First-principles data

According to DFT-LDA, In2GaAlO6 in P-6m2 has an a of 3.259 Å, a cell parameter along the c axis of 11.86 Å, a density ρ of 6.428 g cm⁻³, a nearest-neighbor distance averaged over all atoms of 1.944 Å, a minimum distance from Ga to its nearest neighbors of 1.882 Å and a maximum distance from Ga to its first-shell neighbors of 1.950 Å.

According to PBE+U, GdZrF₇ in P2₁ has an a of 6.166 Å, a b of 5.910 Å, a cell parameter along the c axis of 8.414 Å and an angle β between the conventional lattice vectors a and c of 103.1 °.

At the rev-vdW-DF2 level, Mo₂Sn₃S₁₀ in C2/m (+1.2% [010] uniaxial strain) shows an a of 22.19 Å, a b of 3.520 Å, a cell parameter along the c axis of 8.357 Å, a density ρ of 4.537 g cm⁻³, a nearest-neighbor distance averaged over all atoms of 2.507 Å and a minimum distance from Sn to its nearest neighbors of 2.538 Å.

At the DFT (PBE) level, Al2PAs in P3m1 shows an a of 3.963 Å, a cell parameter along the c axis of 6.513 Å, a density ρ of 2.996 g cm⁻³, a nearest-neighbor distance averaged over all atoms of 2.412 Å, a minimum distance from Al to its nearest neighbors of 2.394 Å and a maximum distance from Al to its first-shell neighbors of 2.485 Å.

According to DFT (r2SCAN), Al₂BN₃ in P3m1 (under an applied pressure of 6 GPa) has an a of 2.925 Å, a cell parameter along the c axis of 14.19 Å, a density ρ of 3.373 g cm⁻³, a nearest-neighbor distance averaged over all atoms of 1.706 Å, a minimum distance from N to its nearest neighbors of 1.509 Å and a maximum distance from N to its first-shell neighbors of 1.877 Å.

According to DFT (PBE), stannite-type Cu₂ZnSnSe₄ has an a of 5.765 Å, a cell parameter along the c axis of 11.53 Å, a density ρ of 5.437 g cm⁻³, a nearest-neighbor distance averaged over all atoms of 2.465 Å, a minimum distance from Zn to its nearest neighbors of 2.506 Å and a maximum distance from Zn to its first-shell neighbors of 2.506 Å. In experiments on Cu2ZnSnSe4 (I-42m), a = 5.688, c = 11.338 Å (diffraction) and the density is 5.67 g/cm³ (stannite, 298 K).

At the DFT (PBE) level, Ag₃Cu₃Bi₂ in Pmm2 shows an a of 4.462 Å, a b of 5.807 Å, a cell parameter along the c axis of 5.922 Å, a density ρ of 10.09 g cm⁻³, a nearest-neighbor distance averaged over all atoms of 2.741 Å and a minimum distance from Ag to its nearest neighbors of 2.701 Å.

According to DFT (PBEsol), YScAlN₃ in P3m1 (biaxial ε_∥ = +1.5%, (0001) plane) has an a of 3.228 Å, a cell parameter along the c axis of 7.651 Å, a density ρ of 4.879 g cm⁻³, a nearest-neighbor distance averaged over all atoms of 2.229 Å, a minimum distance from N to its nearest neighbors of 2.163 Å and a maximum distance from N to its first-shell neighbors of 2.354 Å.

According to DFT (PBE), CsCl-type IrAl has an a of 3.016 Å, a density ρ of 13.27 g cm⁻³ and a nearest-neighbor distance averaged over all atoms of 2.612 Å. Experimentally, it has a = 2.987 Å (B2, Ir-rich, nominal 49 at.% Al, powder metallurgy alloy, XRD) and a density of 13.709 g/cm³ (X-ray).

At the DFT (PBE) level, a sheet of WZrS4 (-0.5% uniaxial strain in its plane, at right angles to a shortest lattice vector) shows an a of 3.341 Å, a b of 5.894 Å, a nearest-neighbor distance averaged over all atoms of 2.458 Å, a vertical distance between the top and bottom atoms of 3.218 Å, a minimum distance from S to its nearest neighbors of 2.443 Å and a maximum distance from S to its first-shell neighbors of 2.621 Å.

According to DFT (r2SCAN), HgGa₅ in P6̄m2 has an a of 2.967 Å, a cell parameter along the c axis of 15.39 Å, a density ρ of 7.774 g cm⁻³ and a nearest-neighbor distance averaged over all atoms of 2.942 Å.

According to rev-vdW-DF2, SnReS2Se2 in P3m1 has an a of 3.505 Å, a cell parameter along the c axis of 12.13 Å, a density ρ of 6.782 g cm⁻³ and a nearest-neighbor distance averaged over all atoms of 2.558 Å.

At the DFT (PBEsol) level, Sb₂MnFeO₆ in R3 (remark: not the ground state) shows an a of 5.481 Å, a cell parameter along the c axis of 13.71 Å, a density ρ of 6.287 g cm⁻³ and a nearest-neighbor distance averaged over all atoms of 1.970 Å.

At the DFT (PBEsol) level, Ge4Si in Imma (+1.5% biaxial strain in the (001) plane) shows an a of 4.038 Å, a b of 4.040 Å, a cell parameter along the c axis of 27.66 Å, a density ρ of 4.690 g cm⁻³, a nearest-neighbor distance averaged over all atoms of 2.441 Å and a minimum distance from Si to its nearest neighbors of 2.396 Å.

At the PBE+D3(BJ) level, In₂SSe₂ in P3m1 shows an a of 3.912 Å, a cell parameter along the c axis of 9.242 Å, a density ρ of 5.689 g cm⁻³, a nearest-neighbor distance averaged over all atoms of 2.663 Å, a minimum distance from In to its nearest neighbors of 2.551 Å and a maximum distance from In to its first-shell neighbors of 2.934 Å.

According to DFT (PBE), Sc₅Cr₂B₂C₅ in Cmmm has an a of 7.665 Å, a b of 14.00 Å and a cell parameter along the c axis of 3.193 Å.

According to DFT (PBEsol), CdGeN2 in P3m1 has an a of 3.279 Å, a cell parameter along the c axis of 5.776 Å, a density ρ of 6.577 g cm⁻³, a nearest-neighbor distance averaged over all atoms of 1.924 Å, a minimum distance from Cd to its nearest neighbors of 2.163 Å and a maximum distance from Cd to its first-shell neighbors of 2.262 Å.

According to DFT (PBEsol), Ag₃LiS₂ in Ibam has an a of 6.796 Å, a b of 11.83 Å, a cell parameter along the c axis of 6.184 Å, a density ρ of 5.273 g cm⁻³, a nearest-neighbor distance averaged over all atoms of 2.354 Å and a minimum distance from Li to its nearest neighbors of 2.419 Å.

According to DFT (PBEsol), PdNi in R3̄m has an a of 2.652 Å, a cell parameter along the c axis of 12.51 Å, a density ρ of 10.79 g cm⁻³ and a nearest-neighbor distance averaged over all atoms of 2.587 Å.

At the rev-vdW-DF2 level, Ge₃Si₂C₃ in P3m1 shows an a of 3.082 Å, a cell parameter along the c axis of 14.09 Å, a density ρ of 4.443 g cm⁻³ and a nearest-neighbor distance averaged over all atoms of 1.905 Å.

At the DFT (PBEsol) level, InGaAlSb₃ in Pmm2 shows an a of 4.431 Å, a b of 4.434 Å, a cell parameter along the c axis of 18.79 Å, a density ρ of 5.190 g cm⁻³ and a nearest-neighbor distance averaged over all atoms of 2.692 Å.

According to DFT (PBEsol), AgCu2Al3O6 in C2/m has an a of 14.22 Å, a b of 2.861 Å, a cell parameter along the c axis of 6.667 Å, a density ρ of 5.558 g cm⁻³, a nearest-neighbor distance averaged over all atoms of 1.888 Å and an angle β between the conventional lattice vectors a and c of 114.9 °.

At the PBE+D3(BJ) level, In₃GaSe₄ in P3m1 (-1% [112̄0] uniaxial strain) shows an a of 3.952 Å, a cell parameter along the c axis of 16.59 Å, a density ρ of 5.437 g cm⁻³, a nearest-neighbor distance averaged over all atoms of 2.607 Å, a minimum distance from Ga to its nearest neighbors of 2.530 Å and a maximum distance from Ga to its first-shell neighbors of 2.618 Å.

At the DFT (PBEsol) level, Ag₂TaNbO₆ in R3 (biaxial ε_∥ = +1%, (0001) plane) shows an a of 5.530 Å, a cell parameter along the c axis of 13.68 Å, a density ρ of 8.054 g cm⁻³, a nearest-neighbor distance averaged over all atoms of 2.026 Å, a minimum distance from Ta to its nearest neighbors of 1.939 Å and a maximum distance from Ta to its first-shell neighbors of 2.064 Å.

At the DFT (PBE) level, Ga₂Al₃P₃As₂ in R3m shows an a of 3.958 Å, a cell parameter along the c axis of 48.48 Å, a density ρ of 3.507 g cm⁻³, a nearest-neighbor distance averaged over all atoms of 2.407 Å, a minimum distance from As to its nearest neighbors of 2.443 Å and a maximum distance from As to its first-shell neighbors of 2.485 Å.

At the DFT (r2SCAN) level, Cs₂Se₃ in Cmc2₁ shows an a of 8.050 Å, a b of 11.64 Å, a cell parameter along the c axis of 8.361 Å, a density ρ of 4.263 g cm⁻³ and a nearest-neighbor distance averaged over all atoms of 2.868 Å. Measurements on Cs2Se3 (Cmc21) find a = 8.015, b = 11.406, c = 8.282 Å (diffraction, on the paper's own axes).

According to DFT (PBEsol), Ga₃P₂N in Cc has an a of 6.258 Å, a b of 10.89 Å, a cell parameter along the c axis of 6.210 Å, a density ρ of 4.729 g cm⁻³, a nearest-neighbor distance averaged over all atoms of 2.095 Å and an angle β between the conventional lattice vectors a and c of 108.8 °.

According to rVV10, WMo₃Te₈ in Imm2 (biaxial ε_∥ = -1.6%, (010) plane) has an a of 3.541 Å, a b of 28.73 Å, a cell parameter along the c axis of 6.134 Å, a density ρ of 7.945 g cm⁻³, a nearest-neighbor distance averaged over all atoms of 2.755 Å and a minimum distance from W to its nearest neighbors of 2.756 Å.

According to DFT (PBE), RuCo₄Cu in C2/m (+1.2% [100] uniaxial strain) has an a of 8.579 Å, a b of 2.551 Å, a cell parameter along the c axis of 7.051 Å, a density ρ of 9.505 g cm⁻³, a nearest-neighbor distance averaged over all atoms of 2.498 Å and a minimum distance from Ru to its nearest neighbors of 2.550 Å.

At the DFT (PBE) level, rock-salt ScSe in Fm-3m shows an a of 5.481 Å, a density ρ of 5.000 g cm⁻³, a nearest-neighbor distance averaged over all atoms of 2.740 Å, a minimum distance from Se to its nearest neighbors of 2.740 Å and a maximum distance from Se to its first-shell neighbors of 2.740 Å. As measured, ScSe (Fm-3m) has a = 5.398 Å (NaCl type, 298 K).

At the DFT-LDA level, ilmenite CdSnO₃ (-1.5% [0001] uniaxial strain) shows an a of 5.470 Å, a cell parameter along the c axis of 14.57 Å, a density ρ of 7.367 g cm⁻³, a nearest-neighbor distance averaged over all atoms of 2.075 Å, a minimum distance from Sn to its nearest neighbors of 2.045 Å and a maximum distance from Sn to its first-shell neighbors of 2.108 Å. In experiments on unstrained CdSnO3 (R-3), a = 5.453, c = 14.96 Å. In experiments on unstrained CdSnO3 (perovskite type, Pnma), the density is 7.615 g/cm³ (X-ray cell volume).

At the PBE+D3(BJ) level, ZrTiS₂Se₂ in P3m1 (biaxial ε_∥ = -3%, (0001) plane) shows an a of 3.456 Å, a cell parameter along the c axis of 11.74 Å, a density ρ of 4.941 g cm⁻³, a nearest-neighbor distance averaged over all atoms of 2.507 Å, a minimum distance from Zr to its nearest neighbors of 2.507 Å and a maximum distance from Zr to its first-shell neighbors of 2.653 Å.